## ZnSiN2 (R3m), at 10 GPa
PBEsol results
lattice constant a: 3.008 Å
lattice constant c: 15.26 Å
density: 5.060 g/cm³
mean distance to the nearest neighbour: 1.758 Å
mean distance from the Si site to its 4 nearest neighbours: 1.795 Å

## paraelectric lithium niobate (#167), biaxially strained by -3% in the (11-20) plane
PBE results
lattice constant a: 5.129 Å
lattice constant c: 13.37 Å
density: 4.724 g/cm³
mean distance to the nearest neighbour: 1.945 Å
shortest distance from Li to its first shell of neighbours: 1.934 Å
longest distance from Li to its first shell of neighbours: 1.961 Å
observed: unstrained LiNbO3 (R-3c): a = 5.138, c = 13.499 Å (diffraction); unstrained LiNbO3 (trigonal, R3c): density 4.64 g/cm³ (X-ray density)

## TaNbW5Mo (#160), biaxially strained by -1.6% in the (0001) plane
r2SCAN results
lattice constant a: 4.453 Å
lattice constant c: 22.51 Å
density: 16.62 g/cm³
mean distance to the nearest neighbour: 2.729 Å
shortest distance from Nb to its first shell of neighbours: 2.735 Å
longest distance from Nb to its first shell of neighbours: 2.862 Å

## Mg2AuCu3 (#166), biaxially strained by -0.75% in the (0001) plane
PBE results
lattice constant a: 4.961 Å
lattice constant c: 13.14 Å
density: 7.757 g/cm³
mean distance to the nearest neighbour: 2.652 Å
shortest distance from Au to its first shell of neighbours: 2.617 Å
longest distance from Au to its first shell of neighbours: 2.926 Å

## In2Ga2SeTe3 (#42)
LDA results
lattice constant a: 6.494 Å
lattice constant b: 11.36 Å
lattice constant c: 11.48 Å
density: 6.517 g/cm³
mean distance to the nearest neighbour: 2.711 Å
shortest distance from Ga to its first shell of neighbours: 2.434 Å

## GeSiO4 (#14), uniaxial strain ∥ [001]: +1.5%
PBEsol results
lattice constant a: 5.140 Å
lattice constant b: 4.288 Å
lattice constant c: 5.195 Å
density: 5.255 g/cm³
mean distance to the nearest neighbour: 1.791 Å
shortest distance from Si to its first shell of neighbours: 1.757 Å

## CrVS4 (#187)
PBE+D3(BJ) results
lattice constant a: 3.075 Å
lattice constant c: 11.69 Å
density: 4.012 g/cm³
mean distance to the nearest neighbour: 2.310 Å
shortest distance from Cr to its first shell of neighbours: 2.293 Å
longest distance from Cr to its first shell of neighbours: 2.293 Å

## AlSb (aluminum antimonide)
PBEsol results
lattice constant a: 6.155 Å
density: 4.236 g/cm³
mean distance to the nearest neighbour: 2.665 Å
shortest distance from Sb to its first shell of neighbours: 2.665 Å
longest distance from Sb to its first shell of neighbours: 2.665 Å
observed: a = 6.136 Å (sphalerite, 298 K), density 4.28 g/cm³